Computed values

When monoclinic Ta2Nb2AsP3 in #5 (-1% uniaxial strain along [100]) is calculated with PBE (remark: doubtful), the density of electronic states g(E) within roughly 0.2 eV on either side of the Fermi level is 0.107 states/eV per atom.
When orthorhombic CdSnSSe in #25 (on the lattice of PbSnSSe) is calculated with PBE, the density of electronic states g(E) within roughly 0.2 eV on either side of the Fermi level is 0.125 states/eV per atom.
When a 2D form of AlInSeTe2 is calculated with RPBE, the density of electronic states g(E) within roughly 0.2 eV on either side of the Fermi level is 0.278 states/eV per atom.
When hexagonal Ni2In is calculated with PBE (remark: doubtful), the density of electronic states g(E) within roughly 0.2 eV on either side of the Fermi level is 0.631 states/eV per atom.
We ran LDA on rhombohedral Ag5AsBr2 in #166 and found that its density of electronic states g(E) within roughly 0.2 eV on either side of the Fermi level is 0.206 states/eV per atom.
When tetragonal TiSn2 in #140 is calculated with LDA, the density of electronic states g(E) within roughly 0.2 eV on either side of the Fermi level is 0.795 states/eV per atom.
When tetragonal RuCoSi4 in #123 (at 8 GPa) is calculated with PBE, the density of electronic states g(E) within roughly 0.2 eV on either side of the Fermi level is 0.392 states/eV per atom.
We ran PBE on orthorhombic RuCoNiSi6 in #44 and found that its density of electronic states g(E) within roughly 0.2 eV on either side of the Fermi level is 0.380 states/eV per atom.
When Au4PbSiSb4 in Amm2 is calculated with PBEsol (remark: doubtful), the density of electronic states g(E) within roughly 0.2 eV on either side of the Fermi level is 0.498 states/eV per atom.
We ran rev-vdW-DF2 on GaBNSb in R3m (remark: doubtful) and found that its density of electronic states g(E) within roughly 0.2 eV on either side of the Fermi level is 0.133 states/eV per atom.
When trigonal WVS2Se2 in #156 is calculated with r²SCAN+rVV10, the density of electronic states g(E) within roughly 0.2 eV on either side of the Fermi level is 0.127 states/eV per atom, the spin polarisation of the electronic states near the Fermi level is -52.68 % and the largest local magnetic moment (spin contribution) is 1.007 Bohr magnetons.
We ran r2SCAN on trigonal Pd3CuSn4 in #164 (on the lattice of Au3CuSn4) and found that its density of electronic states g(E) within roughly 0.2 eV on either side of the Fermi level is 0.505 states/eV per atom.
When AgFeO2 in R-3m (+1.5% uniaxial strain along [1-100]) is calculated with WC, the density of electronic states g(E) within roughly 0.2 eV on either side of the Fermi level is 0.791 states/eV per atom, the ⟨v_F⟩ is 1.220 10⁵ m/s, the spin polarisation of the electronic states near the Fermi level is -90.94 % and the largest local magnetic moment (spin contribution) is 0.989 Bohr magnetons.
We ran r2SCAN on rhombohedral Nb2WMo2 in #166 and found that its density of electronic states g(E) within roughly 0.2 eV on either side of the Fermi level is 0.496 states/eV per atom.
We ran PBEsol on L12 Ni3Ge (at 2 GPa) (remark: doubtful) and found that its density of electronic states g(E) within roughly 0.2 eV on either side of the Fermi level is 0.470 states/eV per atom.
When hexagonal WN in #194 (-1.5% biaxial strain in the (0001) plane) is calculated with r2SCAN, the density of electronic states g(E) within roughly 0.2 eV on either side of the Fermi level is 0.284 states/eV per atom, the strain energy is 12.46 meV per atom and the average in-plane stress (tensile positive) is -13.65 GPa.
When fluorite-type PtSn2 is calculated with PBEsol, the density of electronic states g(E) within roughly 0.2 eV on either side of the Fermi level is 0.347 states/eV per atom and the ⟨v_F⟩ is 8.809 10⁵ m/s.
When tetragonal CuInO2 in #99 is calculated with PBE, the density of electronic states g(E) within roughly 0.2 eV on either side of the Fermi level is 0.384 states/eV per atom and the ⟨v_F⟩ is 4.773 10⁵ m/s.
When monoclinic Pt2GeSi in #11 (+1% biaxial strain in the (001) plane, other dimensions held) is calculated with r2SCAN, the density of electronic states g(E) within roughly 0.2 eV on either side of the Fermi level is 0.234 states/eV per atom.
When tetragonal ZrNbO4 in #123 (+2.25% shear strain between [110] and [001]) is calculated with r2SCAN, the density of electronic states g(E) within roughly 0.2 eV on either side of the Fermi level is 0.737 states/eV per atom.
Experiment gives MnPtSn (F-43m) an ordered moment of 3.52 μB (cubic half-Heusler, for Mn, 2 K, powder neutron diffraction). We ran PBE on half-Heusler MnPtSn and found that its density of electronic states g(E) within roughly 0.2 eV on either side of the Fermi level is 0.645 states/eV per atom, its ⟨v_F⟩ is 5.168 10⁵ m/s, its spin polarisation of the electronic states near the Fermi level is -25.30 % and its largest local magnetic moment (spin contribution) is 3.733 Bohr magnetons.
When rhombohedral Fe2Co2Ni in #160 (-4.5% biaxial strain in the (0001) plane, other dimensions held) is calculated with PBE, the density of electronic states g(E) within roughly 0.2 eV on either side of the Fermi level is 1.184 states/eV per atom, the spin polarisation of the electronic states near the Fermi level is -17.06 %, the largest local magnetic moment (spin contribution) is 1.959 Bohr magnetons, the strain energy is 70.33 meV per atom and the average in-plane stress (tensile positive) is -23.05 GPa.
When β-AuSe (started as C2/m (form 1)) is calculated with LDA, the density of electronic states g(E) within roughly 0.2 eV on either side of the Fermi level is 0.190 states/eV per atom.
When orthorhombic NiGe in #62 is calculated with PBEsol+SOC, the density of electronic states g(E) within roughly 0.2 eV on either side of the Fermi level is 0.301 states/eV per atom.